DFT results

Calculations on NaCaCdP (F-43m, no. 216) with DFT (r2SCAN) yield a calculated lowest direct band-gap energy E_dir of 0.163 eV.

Calculations on Cs2NbO3F (I4mm, no. 107) with vdW-DF3-opt1 yield a calculated lowest direct band-gap energy E_dir of 2.411 eV.

With rev-vdW-DF2, we obtain for NaLuS2 (R-3m, no. 166) (biaxially strained by -1.5% in the (0001) plane) a calculated lowest direct band-gap energy E_dir of 3.070 eV.

Calculations on Cu2InGaSe2S2 (Fmm2) (-0.75% uniaxial strain along [010]) with vdW-DF-C09 yield a calculated lowest direct band-gap energy E_dir of 0.164 eV. As measured, Cu2InGaSe2S2 (alloy, I-42d) has a band gap of 1.56 eV (nanostructure, 295 K, optical absorption).

Calculations on Tl3In2Cl2Br3 (Cm, no. 8) (biaxially strained by +2.4% in the (001) plane) with hybrid DFT (HSE06) yield a calculated lowest direct band-gap energy E_dir of 2.604 eV, an E(ε) − E(0) of 3.008 meV atom⁻¹ and an avg. in-plane stress (+ = tension) of 0.551 GPa.

With hybrid DFT (HSE06), we obtain for Mg3ZnO4 (Pmmm) (at 4 GPa) a calculated lowest direct band-gap energy E_dir of 5.538 eV.

Calculations on Cs4H3F (I4/mmm, no. 139) with hybrid DFT (HSE06) yield a calculated lowest direct band-gap energy E_dir of 3.401 eV and a harmonic average of the effective mass of holes over crystal directions of 0.701 m0.

With hybrid DFT (HSE06), we obtain for Y2Sc2GaN5 (Immm, no. 71) (in the unit cell of Y2Sc2InN5) a calculated lowest direct band-gap energy E_dir of 1.862 eV.

Calculations on FeO4 (I-42m) (at 6 GPa) with rVV10 (remark: doubtful: two programs disagree under rVV10) yield a calculated lowest direct band-gap energy E_dir of 0.531 eV.

Calculations on Rb2LiIrBr6 (P-3m1, no. 164) ((11-20) plane strained biaxially by +2.4%, remaining dimensions unchanged) with DFT (r2SCAN) yield a calculated lowest direct band-gap energy E_dir of 2.083 eV.

Calculations on InAlPAs (Pmm2, no. 25) (uniaxial strain ε = +1.5% along [001]) with GW (G0W0@HSE06) yield a calculated lowest direct band-gap energy E_dir of 1.851 eV.

With WC, we obtain for Ba2ScBiO6 (Fm-3m, no. 225) a calculated lowest direct band-gap energy E_dir of 2.001 eV.

Calculations on Pb2Zn2Se3Te (R3m, no. 160) with M06-SX yield a calculated lowest direct band-gap energy E_dir of 1.744 eV.

Calculations on InGa5Sb6 (P31m, no. 157) with LAK yield a calculated lowest direct band-gap energy E_dir of 0.376 eV.

With r2SCAN+rVV10, we obtain for TiPt2S2Se4 (P3m1, no. 156) (in the unit cell of HfPt2S2Se4) (remark: doubtful: the gap is so narrow that the bands may be crossed or inverted) a calculated lowest direct band-gap energy E_dir of 0.146 eV.

With DD-RSH-CAM, we obtain for Na2Bi2O2SSe (P4mm, no. 99) (uniaxial strain ε = +1.5% along [001]) a calculated lowest direct band-gap energy E_dir of 2.390 eV.

With evGW0@r2SCAN, we obtain for PbCdBr2I2 (C2/m, no. 12) (sheared by +1.12% between the [010] and [001] axes) a calculated lowest direct band-gap energy E_dir of 4.187 eV.

With DFT (r2SCAN), we obtain for RbSbTe2 (R3m) a calculated lowest direct band-gap energy E_dir of 1.417 eV.

Calculations on Na2GeN2 (I4/mmm) (+1.5% biaxial strain in the (100) plane) with GLLB-SC yield a calculated lowest direct band-gap energy E_dir of 2.137 eV.

With HISS+SOC, we obtain for Ca2BiCl (R-3m, no. 166) a calculated lowest direct band-gap energy E_dir of 0.605 eV.

With RS-DDH, we obtain for PoGa2S4 (I4/m, no. 87) (biaxially strained by +2.4% in the (001) plane) a calculated lowest direct band-gap energy E_dir of 2.914 eV.

With rMGGAC, we obtain for MgAu2GeS2Se2 (C2, no. 5) a calculated lowest direct band-gap energy E_dir of 1.595 eV.

Calculations on MgHg2ZnTe4 (R3m, no. 160) with CAM-B3LYP+SOC yield a calculated lowest direct band-gap energy E_dir of 2.570 eV.

Calculations on MgHgBeS3 (Imm2, no. 44) with HSEsol+SOC yield a calculated lowest direct band-gap energy E_dir of 2.584 eV.